crystal, space group, system, theory, remark, result, observed
hexagonal K3BaSbTe, "P-6m2, No. 187", element: Ba, "r2SCAN, harmonic", -, "lowest optical phonon at Γ (negative if imaginary) by r2SCAN 47 cm⁻¹; highest phonon at Γ without the LO shift by r2SCAN 141 cm⁻¹; lowest phonon among the waves that double the cell (negative if imaginary) by r2SCAN 10 cm⁻¹; most imaginary phonon (negative, or 0 if there is none) by r2SCAN 0 cm⁻¹; top of the phonon spectrum by r2SCAN 150 cm⁻¹; mean phonon frequency by r2SCAN 83 cm⁻¹", -
rhombohedral Rb3TeO3F3, "R3, No. 146", -, r²SCAN, -, static dielectric constant 7.0, -
AlB2-type ZrB2, "P6/mmm, No. 191", -, "a learned potential, at 300 K with vibrations, on a structure that the potential relaxed and DFT didn't", -, volume at 300 K with vibrations by a learned potential 10.23 Å³ per atom, volume 10.18 Å³/atom (diffraction)
CdIrO3, R-3c, -, "a learned potential, which relaxed it where DFT didn't", -, "volume, as a learned potential alone relaxes it 11.14 Å³ per atom; formation energy, as a learned potential alone relaxes it -0.941 eV per atom; energy above rivals, as a learned potential alone relaxes it 112 meV per atom", -
LiCuHfSe2S, Cmcm, -, r²SCAN, -, mean electron effective mass 0.50 electron masses, -
austenitic Ni2FeGa, -, -, r²SCAN, -, largest atomic moment 3.09 μB; magnetisation 0.94 T; size of the spin polarisation at Fermi level 61 %; lead of parallel spins over the best other order 49 meV per magnetic atom, Ni2FeGa (orthorhombic martensite): saturation moment per atom 0.792 μB (5 K)
BaTe6, P4/mmm, -, r2SCAN+rVV10, -, width of the hyperbolic range of photon energy 1.41 eV; chroma C* 1; lightness L* 85; redness a* -1; yellowness b* -1; least plasma energy over polarisations 0.38 eV, -
trigonal LaMgSiAs, "P-3m1, No. 164", -, "a learned potential, on a structure that the potential relaxed and DFT didn't", -, "volume by a learned potential, on a structure that it relaxed and DFT didn't 22.79 Å³ per atom; formation energy by a learned potential, on a structure that it relaxed and DFT didn't -0.974 eV per atom; energy above rivals by a learned potential, on a structure that it relaxed and DFT didn't -13 meV per atom", -
CuAlAsI, R3m, -, HSE, -, volume 25.3 Å³ per atom, -
tetragonal RbCaAs, "P4/nmm, No. 129", -, r²SCAN, -, formation energy -1.04 eV per atom, -
orthorhombic AgH2F3, "Immm, No. 71", -, r2SCAN+D4, -, mean electron effective mass 0.59 electron masses, -
monoclinic Rh3Te4, "C2/m, No. 12", -, r²SCAN, -, net magnetic moment 0.00 μB per atom, -
trigonal TaMoSe3Cl, "P3m1, No. 156", -, r2SCAN+D4, -, hole mass in the lightest direction 1.43 mₑ; holes' distance to the next band at their edge 1.17 eV; mean hole mass within the layers 1.43 mₑ, -
tetragonal AgAu5, "P4/mmm, No. 123", -, r²SCAN, -, net magnetic moment 0.00 μB per atom, -
rhombohedral CuTe, "R-3m, No. 166", -, r²SCAN, -, resistivity at 300 K of a square wire 8 nm wide in r2SCAN 30.5 μΩ cm, -
ilmenite-type CoTiO3, -, -, r2SCAN+U, -, net magnetic moment 0.00 μB per atom, -
monoclinic ordered Cs0.5Li0.5Cl, "C2/c, No. 15", -, GGA-PBEsol, -, volume 29.0 Å³ per atom, -
LiBF4, Pna21, -, r²SCAN, -, formation energy -3.18 eV per atom, LiBF4 (P3121): formation enthalpy -1838.4 kJ/mol (298 K)
tetragonal Li2HgO2, "I4/mmm, No. 139", -, r2SCAN+rVV10, -, volume 11.3 Å³ per atom, -
BaMg2NiH8, R-3m, -, r2SCAN+rVV10, -, density 3.47 g/cm³; cohesive energy 2.79 eV/atom, -
orthorhombic LiY(CN2)2, "Pbcn, No. 60", -, r2SCAN+rVV10, -, volume 12.8 Å³ per atom, -
tetragonal Pa2Co, "I4/mcm, No. 140", -, r²SCAN, -, formation energy -0.14 eV per atom, -
monoclinic Ag2ZnCl6, "C2, No. 5", -, "r2SCAN+rVV10, from the optical spectrum", -, plasma energy of the free electrons 2.76 eV, -
tetragonal Y2Pb5Sn, "P4/mmm, No. 123", -, r²SCAN, -, density 9.74 g/cm³; energy above competing phases 39 meV/atom; cohesive energy 3.57 eV/atom; states at Fermi level 0.55 per eV per atom, -
trigonal CaBe2P2, "P-3m1, No. 164", -, r²SCAN, without LO-TO splitting, highest zone-center phonon frequency 526 cm⁻¹, -
hexagonal CaNi2Si, "P63/mmc, No. 194", -, GGA-PBEsol, -, resistivity at 300 K 11.1 μΩ cm, -
rhombohedral BiInTe3, "R-3m, No. 166", -, r2SCAN+rVV10, -, net magnetic moment 0.00 μB per atom, -
monoclinic HfS3, "P21/m, No. 11", -, r2SCAN+D3, -, volume 20.4 Å³ per atom, -
hexagonal LaAgCd, "P-62m, No. 189", -, r²SCAN, -, density 7.74 g/cm³; energy above competing phases -3 meV/atom; cohesive energy 2.99 eV/atom; states at Fermi level 0.92 per eV per atom, -
tetragonal SrMg2In2, "I4/mmm, No. 139", -, r²SCAN, -, resistivity at 300 K 19.1 μΩ cm, -
cubic LiY2Ga, "Fm-3m, No. 225", -, anisotropic Eliashberg theory in PBEsol, -, superconducting temperature by anisotropic Eliashberg theory 0.0 K, -
tetragonal NaTlCl4, "P4/nbm, No. 125", -, HSE, -, calculated least direct gap 3.42 eV, -